Simulation summary

When MnFePtNi [Pmmm] is calculated with DFT-PBE (remark: not the ground state), the magnetization M is 1.39 Bohr magnetons per atom. We ran MACE-MPA-0+D3(BJ) (machine-learned potential) on Ga6NAs5 [P3m1] and found that its V/N is 21.0 Å^3/atom. We ran HSE06@PBE on SnSiC2 [P3m1] and found that its computed minimum direct band gap is 2.940 eV. When a 2D form of Ge2PBr is calculated with DFT (LDA), the directionally averaged hole effective mass (harmonic mean) is 0.359 m_0. We ran DFT-r2SCAN on BaSiSO6 [F-43m] and found that its V/N is 10.5 Å^3/atom. We ran MACE-MPA-0 (machine-learned potential) on Fe3Ni3Si2 [Pmmm] (-1% biaxial strain in the (100) plane) and found that its V/N is 11.2 Å^3/atom. Experiment gives Cs2AgInBr6 (Fm-3m) at ambient pressure an optical gap of 2.36 eV (powder, diffuse reflectance). We ran PBE0 on cubic double perovskite caesium silver indium bromide (at 6 GPa) and found that its computed energy gap is 1.80 eV. When Sb4Al2P3As3 [P3m1] (at 3 GPa) is calculated with PBE+D3(BJ), the relative volume variation is -8.633 %. When Y (P63/mmc) is measured, the volume is 33.01 Å³/atom (diffraction). We ran DFT-PBE on hcp Y [P63/mmc] and found that its V/N is 32.9 Å^3/atom. We ran HSE06@PBE on Zn2SSe [P3m1] (+1.5% biaxial strain in the (0001) plane, other dimensions held) and found that its computed energy gap is 2.69 eV. When MgHgZn2Te4 [Cm] is calculated with DFT-PBE, the V/N is 32.5 Å^3/atom. We ran DFT (LDA) on NbPI [P-6m2] (at 1.5 GPa) and found that its V/N is 21.1 Å^3/atom. In experiments on unstrained WC (P-6m2), the shear modulus is 265 GPa, the Young's modulus is 700 GPa (approximate), the C11 is 720 GPa (single crystal), the C12 is 254 GPa (single crystal) and the C13 is 267 GPa (single crystal). When hexagonal WC [P-6m2] (on the lattice of WN) is calculated with DFT-PBEsol, the average DOS within approximately ±0.2 eV of the Fermi level is 0.131 states/eV per atom, the Hill shear modulus is 315.9 GPa, the VRH-averaged elastic modulus E is 766.9 GPa, the C11 is 827.2 GPa, the C12 is 285.1 GPa and the C13 is 205.4 GPa. We ran optB88-vdW on YNbSe2Te2 [P-6m2] (at 6 GPa) and found that its average DOS within approximately ±0.2 eV of the Fermi level is 0.930 states/eV per atom. When Al2Te3 (dialuminum tritelluride) [P-3m1] is calculated with r2SCAN+rVV10, the average DOS within approximately ±0.2 eV of the Fermi level is 0.274 states/eV per atom. We ran DFT (LDA) on TiCrN2 [R-3m] (remark: doubtful: it includes the strain energy of another functional's geometry) and found that its energy difference ΔE with respect to the P4/mmm ordered configuration is -14.97 meV/atom. When Zn2Cd3Sn3O8 [P4mm] is calculated with optB88-vdW, the average DOS within approximately ±0.4 eV of the Fermi level is 0.196 states/eV per atom. We ran DFT-PBE on In2GaSb2P [Cm] and found that its K_0 is 46 GPa. In experiments on unstrained Sb8Te9 (R-3m), a = 4.274, c = 102.69 Å (293 K, diffraction). We ran PBE+D3(BJ) on Sb8Te9 [R-3m] (+2% uniaxial strain along [11-20]) and found that its length of lattice vector c is 99.59 Å, its volumetric mass density is 6.585 g/cm^3, its average nearest-neighbor distance is 3.018 Å, its shortest Te nearest-neighbour distance is 2.998 Å, its maximum first-shell Te–neighbour separation r_max is 3.167 Å and its average lateral strain is -0.699 %. When EuSrVO4 [I4mm] (-2% uniaxial strain along [100]) is calculated with DFT-PBEsol, the V/N is 12.5 Å^3/atom. When NiS [Fm-3m] (+1% biaxial strain in the (001) plane, other dimensions held) is calculated with DFT-PBEsol, the average nearest-neighbor distance is 2.328 Å, the shortest Ni nearest-neighbour distance is 2.328 Å and the maximum first-shell Ni–neighbour separation r_max is 2.351 Å. We ran GFN1-xTB (tight binding) on SnGe3 [R3m] (-2% uniaxial strain along [0001]) and found that its V/N is 26.0 Å^3/atom. When K3CrF6 [Fm-3m] is calculated with DFT-PBEsol (remark: doubtful), the CBM effective mass is 2.60 m_0. We ran DFT-PBE on Ca2CuS3 [P-6] and found that its E_f is -1.08 eV atom⁻¹. We ran DFT-PBEsol on CdMnO2 [R-3m] (-2.4% biaxial strain in the (0001) plane) (remark: doubtful) and found that its average DOS within approximately ±0.2 eV of the Fermi level is 0.193 states/eV per atom and its spin polarisation in the vicinity of the Fermi level is 83.27 %. We ran DFT-r2SCAN on Ti3Mn3InSb [Amm2] (+2.4% biaxial strain in the (001) plane) (remark: doubtful) and found that its average DOS within approximately ±0.2 eV of the Fermi level is 0.677 states/eV per atom, its spin polarisation in the vicinity of the Fermi level is -9.21 % and its largest atomic spin magnetic moment is 3.432 Bohr magnetons. When Fe3Co2Ni [P4/mmm] is calculated with EAM (force field), the K_0 is 166 GPa. When CuO (copper monoxide) [P4_2/mmc] is calculated with DFT-PBE, the average DOS within approximately ±0.2 eV of the Fermi level is 0.562 states/eV per atom and the average band velocity magnitude at E_F is 2.933 10⁵ m/s. We ran DFT-PBEsol on Sr2HfZrO6 [Pmm2] and found that its CBM effective mass is 0.57 m_0. As measured, unstrained SiC (α, P63mc) has a hole mass of 1 m_e (weighted average). When SiC [P-6m2] (-2% uniaxial strain along [1-100]) is calculated with DFT-PBEsol (remark: doubtful), the directionally averaged hole effective mass (harmonic mean) is 0.732 m_0. We ran DFT-PBE on Ni2AlFe [P4/mmm] and found that its average DOS within approximately ±0.2 eV of the Fermi level is 0.790 states/eV per atom, its average band velocity magnitude at E_F is 3.161 10⁵ m/s, its spin polarisation in the vicinity of the Fermi level is -51.88 % and its largest atomic spin magnetic moment is 2.765 Bohr magnetons. In the lab, Cd2As2O7 (C2/m) shows a volume of 13.55 Å³/atom (293 K, diffraction). When thortveitite-type Cd2As2O7 [C2/m] is calculated with DFT-PBE, the V/N is 14.4 Å^3/atom.